When AgCdAlTe3 (Cm) (-0.8% biaxial strain in the (001) plane) is calculated with PET-MAD-S 1.6 (machine-learned potential), the volume per atom is 32.0 Å³/atom.
We ran r2SCAN+D3(BJ) on MgGeO3 (P21/m) and found that its volume per atom is 11.8 Å³/atom. Experimentally, MgGeO3 (C2/c) has a volume of 10.88 Å³/atom (293 K, diffraction).
We ran PET-OMat-S (machine-learned potential) on intermetallic Hf₂Ti₂IrCu (P4/mmm, #123) ((001) in-plane biaxial strain of -2.4%) and found that its volume per atom is 16.8 Å³/atom.
When ordered Sn₀.₅Ge₀.₁₂₅Si₀.₃₇₅ (Amm2, #38) is calculated with DFT-PBEsol, the volume per atom is 27.2 Å³/atom.
We ran BEEF-vdW on neptunium rhodium germanide (NpRh₂Ge₂) (I4/mmm, #139) (uniaxially strained by +1.5% along [001]) (remark: doubtful: the cell isn't fully relaxed) and found that its volume per atom is 18.4 Å³/atom.
We ran DFT-PBEsol on BaAl2ZrO6 (R32) and found that its volume per atom is 10.8 Å³/atom.
We ran DFT (r2SCAN) on intermetallic BaCuZn₂ (Cmcm, #63) ((100) in-plane biaxial strain of +3%) and found that its volume per atom is 23.4 Å³/atom.
When SiH₃BrClF (Pnma, #62) is calculated with rVV10, the volume per atom is 17.5 Å³/atom.
When Y4SeTe5 (C2/m) (+1.2% biaxial strain in the (010) plane) is calculated with hybrid DFT (HSE06), the volume per atom is 34.6 Å³/atom.
We ran DFT-PBEsol on Ni₃PdGeSi₃ (R3, #146) and found that its volume per atom is 12.3 Å³/atom.
When NbSr₄Sb₃O₁₄ (Cm, #8) ((001) in-plane biaxial strain of +2%) is calculated with DFT-PBEsol, the volume per atom is 14.4 Å³/atom.
We ran DFT (r2SCAN) on CuOF (C2/m) (remark: doubtful) and found that its volume per atom is 11.9 Å³/atom.